Calculated properties

A (10-10) slab of HfTiN2 (P-3m1) (3.6 Å film) was studied in r2SCAN, where its work function equals 3.45 eV.
Within HSE06, a (11-20) slab of TaCrB4 (P6/mmm) (7.6 Å film) (remark: doubtful: the result may owe much to the strain of another method's geometry) is found to have a largest spin moment on one atom of 2.322 μB.
Cd2SSe (I2_12_12_1) was studied in DD-RSH-CAM, where its calculated widest gap near the Fermi level equals 2.159 eV and its calculated gap between filled and empty levels equals 2.159 eV.
A sheet of Sb2Te5 (C2/m) (1 layer) was studied in HISS+SOC, where its calculated band gap equals 1.39 eV.
Within r2SCAN, a (100) slab of HfGaAl (P4/nmm) (5.8 Å film) is found to have a work function of 4.13 eV.
Within HSE06, a neutral copper monovacancy (VCu) (site 1 of 2) in SrNiCu2 (R3m) (32-atom cell, from the pure elements) (remark: doubtful: it includes the strain energy of another functional's geometry) is found to have a formation energy of 1.19 eV.
A neutral selenium monovacancy (VSe) (next to 1 Cu and 3 Pd) in Pd5CuSe8 (I-4m2) (28-atom cell) was studied in r²SCAN+SOC, where its density of states within about 0.4 eV of the Fermi level equals 0.476 states/eV per atom.
Within r2SCAN, a neutral K interstitial in KNaPdS2 (Cmc21) (50-atom cell) is found to have a largest shift of a host atom of 2.205 Å.
A sheet of Re2SSe2Te (P-1) (1 layer) was studied in HISS, where its electron affinity equals 3.84 eV.
Within LDA, ZrNiSi (P6_3mc) is found to have a density of states within about 0.2 eV of the Fermi level of 0.263 states/eV per atom.
Within LDA, a (100) slab of Y3GeTe2 (Immm) (8.4 Å film) is found to have a work function of 3.69 eV.
Within PBEsol, a substitutional rhodium impurity at the tantalum site (RhTa) in D022 TaPd3 (1 in 9) is found to have a substitution energy of 1.99 eV.
A (100) slab of Hf3NbCN2 (Imm2) (11.1 Å film) was studied in optB88-vdW, where its density of states within about 0.2 eV of the Fermi level equals 0.503 states/eV per atom.
Within MACE-MPA-0 (machine-learned potential), Co2Ni7 (P-31m) is found to have a lowest optical phonon at the zone centre (negative if imaginary) of 121.9 cm⁻¹.
Experimentally, bulk Ba2CdTeO6 (I4/m) has a band gap of 3.3 eV (powder, diffuse reflectance). Within r²SCAN+D3(BJ)-ATM, a (110) slab of Ba2CdTeO6 (Fm-3m) (5.9 Å film) is found to have a calculated smallest direct gap of 1.474 eV.
Within r2SCAN, a neutral iron monovacancy (VFe) in Fe2Ni7 (P-31m) (27-atom cell) is found to have a mean outward shift of the defect site's first shell of neighbours of -0.032 Å and a largest shift of a host atom of 0.181 Å.
The (11-20) surface of ScHfN2 (R-3m) (9.5 Å film) was studied in rMS-RPBEl, where its density of states within about 0.2 eV of the Fermi level equals 0.425 states/eV per atom.
A (0001) slab of Au3Al2 (R-3m) (10.3 Å film) was studied in HISS, where its calculated band gap equals 0.00 eV.
Be2Sn2P3As (C2) was studied in r2SCAN, where its lattice constant a equals 12.23 Å, its lattice constant b equals 5.463 Å and its lattice constant c equals 5.464 Å.
A (100) slab of BaRu2O6 (Pbam) (6.0 Å film) was studied in r2SCAN, where its surface energy equals 0.86 J/m².
Within PBEsol, a (11-20) slab of Ru2Ir2Co (R3m) (5.3 Å film) is found to have a calculated band gap of 0.00 eV.
A (11-20) slab of GdGa2 (P6/mmm) (6.3 Å film) was studied in HSE06, where its net magnetic moment equals 2.53 μB per atom.
Within BEEF-vdW, a substitutional copper impurity at the palladium site (CuPd) (next to 4 Mo and 8 Pd) in MgMoPd6 (P4/mmm) (1 in 24) is found to have a density of states within about 0.4 eV of the Fermi level of 0.617 states/eV per atom, a net spin moment of the cell of 0.003 μB and a largest spin moment on one atom of 0.000 μB.
Within PBEsol, CaNiSi2 (Cmcm) is found to have a density of states within about 0.2 eV of the Fermi level of 0.408 states/eV per atom, a shear modulus (Hill average) of 56.73 GPa, a Young's modulus (Hill average) of 143.8 GPa, a Poisson's ratio (Hill average) of 0.267, a longitudinal speed of sound in a polycrystal of 6.743 km/s and a transverse speed of sound in a polycrystal of 3.800 km/s.
Y2ZrP3 (I4/mmm) was studied in r2SCAN, where its volume equals 21.2 Å³ per atom.
Within HSE06, a neutral iodine monovacancy (VI) in a sheet of Mg2MnI6 (36-atom cell) is found to have an ionization potential of 2.97 eV.
Within r2SCAN, a neutral chlorine self-interstitial (Cl_i) in Rb2PdF2Cl2 (Pmm2) (28-atom cell) is found to have a largest shift of a host atom of 0.175 Å.
Within HSE06, I substituting for Cl in Tl2InTiCl6 (R-3) (1 in 18) (remark: doubtful) is found to have a calculated widest gap near the Fermi level of 2.546 eV.
A neutral N vacancy (site 4 of 4) in SrMg3SnN4 (Cm) (27-atom cell) was studied in HSE06, where its calculated widest gap near the Fermi level equals 1.471 eV, its calculated gap between filled and empty levels equals 0.581 eV, its net spin moment of the cell equals 1 μB and its largest spin moment on one atom equals 0.064 μB.
A (10-11) slab of Pd2Te3 (R-3c) (11.5 Å film) was studied in HISS, where its density of states within about 0.2 eV of the Fermi level equals 0.382 states/eV per atom.
Within BEEF-vdW, Al11InP2Sb10 (Amm2) is found to have a calculated band gap of 0.89 eV.
Within LDA, a (100) slab of Pb2HgS3 (C2/m) (18.0 Å film) (remark: doubtful: it includes the strain energy of another functional's geometry) is found to have a surface energy of 0.46 J/m².